First-principles data

Task: estimate the r2SCAN+rVV10 result for AsCs2INi (Ima2).
Answer: theoretical band gap 0.00 eV

Task: estimate the PBEsol result for Ge5Si9 (R3m).
Answer: lowest optical phonon at the zone centre (negative if imaginary) 46.06 cm⁻¹

Task: estimate the LDA result for O2Sn (P3_121) (remark: doubtful: the cell may not be fully relaxed).
Answer: volume 14.5 Å³/atom
In experiments on O2Sn (P42/mnm), the volume is 11.91 Å³/atom (diffraction).

Task: estimate the B3LYP result for Al2AsGa2Sb3 (R3m) (-2.25% uniaxial deformation along [0001]).
Answer: theoretical smallest direct gap 1.286 eV